HSE06@PBE predicts that ordered GaP0.5As0.5 in Pmn21, orthorhombic (+0.8% axial strain in the [010] direction) has a theoretical band gap Eg of 1.93 eV. Experiment gives unstrained GaP0.5As0.5 (alloy, F-43m) a band gap of 2.0 eV (300 K).
PBE gives platinum (biaxially strained by +2.4% in the (111) plane, cell otherwise fixed) a theoretical band gap Eg of 0.00 eV. Experimentally, unstrained Pt (Fm-3m) has a band gap of 0 eV (a metal, no gap).
PBE0 predicts that ordered Sc0.75In0.25N in C2/m, monoclinic has a theoretical band gap Eg of 2.74 eV.
PBE gives ScLaAl2O6 in P-3m1, trigonal a theoretical band gap Eg of 3.50 eV.